Simulation summary

According to r2SCAN, Ti$_{2}$NiAg [P4mm] has an atomic volume of 15.1 Å³/atom.
At the r2SCAN level, K$_{2}$Pb$_{2}$S$_{3}$ [C2/m] shows an atomic volume of 32.9 Å³/atom.
According to r2SCAN, LaHgHfAs$_{3}$ [P2$_{1}$/m] has an atomic volume of 23.5 Å³/atom.
According to PBEsol+D3(BJ), Si5GeSn4 [I-4m2] has an atomic volume of 25.4 Å³/atom.
According to PET-OMAD-S (machine-learned potential), SrPdSb [P-6m2] has an atomic volume of 26.2 Å³/atom.
At the PBEsol level, LaTiPt$_{2}$Zn [I-4m2] ((100) in-plane biaxial strain of +2.25%) shows an atomic volume of 19.4 Å³/atom.
At the PBEsol level, In$_{3}$AlAsSb$_{3}$ [P3m1] shows an atomic volume of 31.6 Å³/atom.
According to MACE-MPA-0 (machine-learned potential), LiBO$_{2}$ [Cc] has an atomic volume of 10.1 Å³/atom. When LiBO2 (P21/c) is measured, the volume is 9.26 Å³/atom (diffraction).
At the PET-MAD-S 1.6+D3(BJ) (machine-learned potential) level, Ca2In2S5 [P-3m1] (+0.8% biaxial strain in the (0001) plane) shows an atomic volume of 25.1 Å³/atom.
At the PBEsol level, Ti2AlC [R3m] shows an atomic volume of 13.6 Å³/atom.
According to r2SCAN+D3(BJ), Se$_{3}$S [P1] has an atomic volume of 28.4 Å³/atom.
At the r2SCAN level, In2NSb [R3m] shows an atomic volume of 22.4 Å³/atom.
According to LDA, NbAgNi4 [F-43m] has an atomic volume of 11.9 Å³/atom.
At the r2SCAN+D3(BJ) level, Zr$_{2}$PbAsTe$_{2}$ [P-4m2] shows an atomic volume of 23.7 Å³/atom.
According to r2SCAN+D3(BJ), Hf$_{2}$Zr$_{2}$S$_{5}$Te$_{3}$ [Pm] has an atomic volume of 26.1 Å³/atom.
According to HISS, K2ZnGeCl6 [R3] has an atomic volume of 33.4 Å³/atom.
At the HSE06 level, RhAg$_{4}$ [I4/m] shows an atomic volume of 16.7 Å³/atom.
At the PBEsol level, HfV2In4 [I4/mmm] shows an atomic volume of 18.8 Å³/atom.
At the HSE06 level, V3Fe [Pm-3n] (-0.75% biaxial strain in the (001) plane) shows an atomic volume of 11.9 Å³/atom.
According to N12, TiPt$_{4}$Al$_{3}$ [P4/mmm] has an atomic volume of 14.6 Å³/atom.
According to PBEsol, MgZnS$_{2}$ [P3m1] ((0001) in-plane biaxial strain of +1.2%) has an atomic volume of 21.1 Å³/atom.
At the r2SCAN level, Rb$_{2}$AuCuSe$_{2}$ [C2/m] shows an atomic volume of 34.3 Å³/atom.
According to PBEsol, wurtzite BAs [P63mc] (at 4 GPa) has an atomic volume of 13.3 Å³/atom. Experimentally, BAs (F-43m) at ambient pressure has a volume of 13.63 Å³/atom (diffraction).
At the HSE06 level, BaCu$_{2}$VS$_{4}$ [I222] shows an atomic volume of 23.1 Å³/atom.